[PBE] ordered Sn₀.₈₇₅Ge₀.₁₂₅ (space group No. 215), -1.5% biaxial strain in the (110) plane: V/N = 34 Å3/atom
[vdW-DF-cx] HfTi₂MoN₄ (space group No. 156): V/N = 10 Å3/atom
[PBE+D3(BJ)] MoSTe (space group No. 160): V/N = 20 Å3/atom
[WC] tungsten (space group No. 229): V/N = 16 Å3/atom [lab value: volume 15.85 Å³/atom (diffraction)]